Compound  Symmetry  System  Method  Remark  Highest Γ-point phonon frequency [cm-1]  observed
Na2AgAsS4  I-4  -  PBEsol  without LO-TO splitting  389  -
zinc blende HgSe  -  -  PBEsol+D3  without LO-TO splitting  137  highest zone-centre phonon 133 cm⁻¹ (90 K, Raman scattering)
PdP2  C2/c  -  PET-OMAD-S (machine-learned potential)  without LO-TO splitting  454  -
FePtNi2  P4/mmm, No. 123  -  r²SCAN  without LO-TO splitting  250  -
Ga4SnO8  C2/m  -  PBEsol  without LO-TO splitting  748  -
Mg2SiO4  Cmc21, No. 36  at 10 GPa  r²SCAN  without LO-TO splitting  940  Mg2SiO4 (spinel, Fd-3m) at ambient pressure: highest zone-centre phonon 837 cm⁻¹ (powder, micro-Raman)
kesterite Cu2ZnSnS4  -  +3.6% biaxial strain in the (001) plane  LDA  without LO-TO splitting  335  unstrained Cu2ZnSnS4 (I-4): highest zone-centre phonon 352 cm⁻¹ (single crystal, polarised Raman scattering)
open-framework Si (Si24)  -  +0.8% uniaxial strain along [010]  r²SCAN  without LO-TO splitting  530  unstrained Si (diamond, Fd-3m): highest zone-centre phonon 520.2 cm⁻¹ (single crystal, 298 K, Raman scattering)